Computed values

triclinic CuHgBe2InTe5 (P1) by DFT-r2SCAN -> V/N 27.8 Å3/atom
hexagonal TiAs (P63/mmc) by LAK -> V/N 17.7 Å3/atom
tetragonal MgS (P4mm), no spin by DFT-r2SCAN -> V/N 18.1 Å3/atom; vs measured: MgS (Fm-3m): volume = 17.61 Å³/atom (diffraction)
SrCrF4 (I4/mcm) by r²SCAN+rVV10 -> V/N 14.4 Å3/atom; vs measured: volume = 14.64 Å³/atom (diffraction)
tetragonal MgIn2SnAs4 (I-4) by r²SCAN+rVV10 -> V/N 27.7 Å3/atom
orthorhombic Tb2Hf2O7 (Ama2) by DFT-HSE06 -> V/N 13.0 Å3/atom
rhombohedral Cs4LiSnWO3F9 (R3m) by DFT-r2SCAN -> V/N 18.4 Å3/atom
In17TaSb6S36 (Pm) by HSEsol -> V/N 22.9 Å3/atom
SnO(SO4) (P212121) by DFT-HSE06 -> V/N 13.8 Å3/atom
orthorhombic Na2B4N5H (Pnma) by DFT-PBEsol -> V/N 11.1 Å3/atom
monoclinic TiB2 (C2/m) by DFT-r2SCAN -> V/N 9.1 Å3/atom; vs measured: TiB2 (P6/mmm): volume = 8.59 Å³/atom (diffraction)
orthorhombic In2(NH2)S2Cl (Pmmn) by HSE06+D3 -> V/N 16.6 Å3/atom
cubic Rb2Sn2O3 (I213) by r²SCAN+rVV10 -> V/N 22.5 Å3/atom; vs measured: Rb2Sn2O3 (R-3m): volume = 23.07 Å³/atom (diffraction)
hexagonal Sc6CoTe2 (P-62m) by DFT-r2SCAN -> V/N 21.7 Å3/atom
tetragonal Ti2AgGa4Al (P4/mmm) by DFT-r2SCAN -> V/N 15.6 Å3/atom
tetragonal Be2SiC2 (P-4m2) by r²SCAN+rVV10 -> V/N 8.1 Å3/atom
monoclinic NbTeCl (C2/m) by r²SCAN+D4 -> V/N 25.0 Å3/atom
trigonal CaPbLaOF5 (P3m1) by PBE0 -> V/N 15.7 Å3/atom
K2H2C(CO3) (Cmcm) by r²SCAN+rVV10 -> V/N 13.9 Å3/atom
hexagonal CaMg3O4 (P63/mmc) by DFT-r2SCAN -> V/N 10.3 Å3/atom
triclinic Rb18Ti4O17 (P-1) by DFT-r2SCAN -> V/N 22.6 Å3/atom
UV2O7(SeO3) (P-1) by r²SCAN+rVV10 -> V/N 14.8 Å3/atom
orthorhombic NaMgMoO4(OH) (Pnma) by DFT-HSE06 -> V/N 12.4 Å3/atom
Ca20PbHgSn6As6Se18 (P-3m1) by r²SCAN+rVV10 -> V/N 26.1 Å3/atom
rhombohedral ZnAlAsS (R3m) by DFT-HSE06 -> V/N 21.5 Å3/atom
monoclinic BeZnAsI (P21/m) by r²SCAN+rVV10 -> V/N 23.3 Å3/atom
orthorhombic InAl2Sb3 (C222) by r²SCAN+rVV10 -> V/N 30.9 Å3/atom
triclinic NaMg6AlGe3O13(OH)F (P-1) by DFT-r2SCAN -> V/N 11.0 Å3/atom
orthorhombic NiAl (Cmcm) by DFT-r2SCAN -> V/N 12.2 Å3/atom; vs measured: NiAl (Pm-3m): volume = 11.96 Å³/atom (diffraction)
orthorhombic Sc2Zr17Cu6Ga3Si25S4 (Amm2) by DFT-r2SCAN -> V/N 16.7 Å3/atom
hexagonal NaTi2TaN4 (P63/mmc), no spin by DFT-r2SCAN -> V/N 10.7 Å3/atom
tetragonal Ba4Sr4Ca4H5F19 (P-42m) by DFT-HSE06 -> V/N 16.6 Å3/atom